Calculated properties

At the PBE0 level, ordered Ga1.5Al1.5P2N in P3m1, trigonal (-3.6% equibiaxial strain in (11-20)) shows a calculated lowest direct band-gap energy E_dir of 1.374 eV, an E_strain of 34.45 meV per atom and a direction-averaged in-plane stress σip (positive for tension) of -9.189 GPa.
In experiments on unstrained NiMoO4 (C2/m), the ordered moment is 1.62 μB (for Ni, 1.5 K, neutron powder diffraction). At the r²SCAN+rVV10 level, α-nickel molybdate (+0.8% equibiaxial strain in (001)) shows a hole effective mass (harmonic mean over directions) of 1.536 m0, a highest spin magnetic moment among all atomic sites of 1.659 Bohr magnetons, an E_strain of 1.040 meV per atom and a direction-averaged in-plane stress σip (positive for tension) of 1.706 GPa.
According to PBEsol, Ba1 Mo2 O11 Se2 in Cmc21, orthorhombic has a longest Mo bond length in the first coordination shell of 2.228 Å.
As measured, Ni3 Ta1 (Pmmn) has a = 4.24, b = 5.1, c = 4.52 Å (diffraction, on the paper's own axes). At the r2SCAN level, Ni3 Ta1 in Pmmn, orthorhombic (-1% equibiaxial strain in (001)) shows a lattice parameter along the a axis of 4.169 Å, a lattice constant b of 5.013 Å, a lattice constant c of 4.551 Å, a theoretical density of 12.47 g cm⁻³, an average distance from each atom to its closest neighbor of 2.500 Å and a minimum first-shell distance around Ta of 2.511 Å.